Simulation summary

When AlGa₂NP₂ in Imm2, no. 44 (P = 4 GPa) is calculated with AK13, the calculated minimum direct band gap is 1.224 eV.
When InN in F4̄3m, no. 216 is calculated with DFT-PBEsol, the volume per atom is 15.5 Å³/atom. As measured, InN (P63mc) has a volume of 15.39 Å³/atom (diffraction).
When AsIn₄N₂P in P4̄2m, no. 111 is calculated with PET-OMAD-S (machine-learned potential), the ΔHf is 0.06 eV per atom.
We ran DFT-r2SCAN on AlAsBGaInN₃ in P1, no. 1 (remark: doubtful) and found that its harmonic mean of the directional hole effective masses is 0.656 m₀.
We ran DFT-HSE06 on MoTi3Si4 in Pmm2 and found that its calculated Eg is 0.00 eV.
When Al₄CaZn in F4̄3m, no. 216 is calculated with AM05, the density of electronic states g(E) within roughly 0.2 eV on either side of the Fermi level is 0.470 states/eV per atom.
When AuCNb₂ in R3̄m, no. 166 is calculated with DFT-PBEsol, the lowest Γ-point phonon frequency excluding acoustic modes (imaginary reported as negative) is 77.66 cm⁻¹.
We ran r2SCAN+D3(BJ) on Al₅As₄In₂P₃ in R3m, no. 160 and found that its electron band mass is 0.34 m₀.
When Al₂AsBi₂In in P3m1, no. 156 is calculated with DFT-PBEsol, the ΔHf is 0.03 eV per atom.
When Al₃CuSc₃Si₂ in P6̄2m, no. 189 is calculated with vdW-DF2, the ΔHf is -0.52 eV per atom.
We ran DFT (LDA) on Al₂Ga₃Sb₅ in C2, no. 5 and found that its volume per atom is 28.0 Å³/atom.
We ran SCAN+rVV10 on CdPbGeO4 in Pmc21 and found that its density of electronic states g(E) within roughly 0.4 eV on either side of the Fermi level is 0.103 states/eV per atom.
When InSc₈ in I4/mmm, no. 139 is calculated with DFT-HSE06, the calculated Eg is 0.00 eV.
When Ge₄HfNi₄Ti₂Zr in Pm, no. 6 (shear strain of +2.25% between the [010] and [001] directions) is calculated with DFT-PBEsol, the lowest Γ-point phonon frequency excluding acoustic modes (imaginary reported as negative) is 111.5 cm⁻¹.
When Ag3PS4 in Pmn21 (+1.5% biaxial strain in the (001) plane) is calculated with r2SCAN+D3(BJ)-ATM, the volume per atom is 21.2 Å³/atom. Measurements on unstrained Ag3PS4 (Pmn21) find a volume of 21.32 Å³/atom (diffraction).
When Mo₂S₈VW in P6̄m2, no. 187 is calculated with HSE06+D3(BJ), the largest on-site spin moment is 1.015 μB.
We ran MS2 on VMo2Mn in F-43m and found that its volume per atom is 13.7 Å³/atom.
When Ti3CuZn2 in P4mm is calculated with PET-OMat-S (machine-learned potential), the ΔHf is -0.16 eV per atom.
We ran DFT-r2SCAN on MgZnCd2Te4 in Cm (+1.5% biaxial strain in the (010) plane) and found that its volume per atom is 33.7 Å³/atom.
We ran DFT-HSE06 on Al5AsSb4 in R3m (+2% uniaxial strain along [1-100]) and found that its lowest Γ-point phonon frequency excluding acoustic modes (imaginary reported as negative) is 40.90 cm⁻¹.
We ran DFT-PBEsol on IrO₄Pd in Cmmm, no. 65 and found that its net magnetization is 0.11 μ_B/atom.
We ran MACE-MPA-0 (machine-learned potential) on In4Ni4BiSb3 in P-43m and found that its lowest Γ-point phonon frequency excluding acoustic modes (imaginary reported as negative) is 54.14 cm⁻¹.
When Cu3Au-type Pd₃Sn ((110) biaxial strain, ε∥ = +3%, ε⊥ = 0) is calculated with rSCAN, the calculated Eg is 0.00 eV.
When Mo₂Si in I4/mcm, no. 140 (shear strain of +3.6% between the [100] and [001] directions) is calculated with mBEEF, the calculated Eg is 0.00 eV.